Computed values

Cd3Ni2Zr [P6/mmm] by PBEsol → mean atomic volume 17 A^3/atom
ZrSc4Mg [P4/mmm] by PBEsol → electronic DOS in a window of about ±0.4 eV centered on the Fermi energy 1.443 states/eV per atom
3R-TaS2 [R3m], +1% biaxial strain in the (0001) plane by HSE06+D3(BJ) → mean atomic volume 19 A^3/atom [observed: unstrained TaS2 (Fmm2): volume = 35.06 Å³/atom (diffraction)]
Hg2Cd4S4TeSe [P1] by PBEsol (remark: doubtful: it relaxed to a cell whose proportions differ from the given one's by over 8%) → Hill shear modulus 15.98 GPa, aggregate Young's modulus Y (VRH) 43.72 GPa, highest Gamma-point phonon wavenumber of the calculated cell 282.5 cm-1, enthalpy of mixing ΔH_mix from the Cm end members Cd2HgS2Te and Cd2HgS2Se 2.050 meV per atom, Poisson's ratio from the Hill-averaged bulk and shear moduli 0.368, longitudinal wave velocity of the polycrystalline aggregate 3.537 km/s
Al2Sc3N5 [C2/m] by PBEsol → mass per unit volume 4.267 g/cc, avg. NN distance rNN 2.113 Å, lattice constant a 10.07 Å, unit cell dimension b 3.046 Å, lattice parameter c 7.486 Å, conventional unit cell angle β 118.7 degrees
K3P [P6/mmm] by PBEsol → electronic DOS in a window of about ±0.2 eV centered on the Fermi energy 0.588 states/eV per atom, mean Fermi velocity ⟨vF⟩ 1.331 10⁵ m/s
Sn2Ge2S2TeSe [Pm] by rVV10 (remark: doubtful) → effective mass of electrons 0.33 m0
Sn2Ge3SeTe4 [R3m], -2.4% biaxial strain in the (11-20) plane by rVV10 → mean atomic volume 29 A^3/atom
InTi2N MAX phase by rev-vdW-DF2 → theoretical VBM–CBM gap 0.0 eV [observed: band gap = 0 eV (Cr2AlC type, a metal, no gap)]
BiAuNaCs [Ama2] by GW (G₀W₀@r2SCAN) → theoretical direct band gap 1.079 eV
PdLaCa [I4mm] by r2SCAN → phonon-limited in-plane resistivity ρab at 300 K 43.51 μΩ·cm, phonon-induced electrical resistivity in the c direction at 300 K 63.88 μΩ·cm, electron-phonon coupling constant λ 0.514, electronic mean free path at T = 300 K 3.776 nm
VTiGe2Si2 [C2], lattice parameters set to TiNbGe2Si2 values by r2SCAN → electronic DOS in a window of about ±0.2 eV centered on the Fermi energy 0.396 states/eV per atom, Drude plasma energy ħω_p averaged over directions 3.614 eV, direction-averaged resistivity scaling figure of merit (ρ0λ) 20.10 10⁻¹⁶ Ω m²